Formula	Theory	Volume [Å³/atom]	observed
3C-SiC	Tersoff (force field)	9.8	volume 10.35 Å³/atom (diffraction)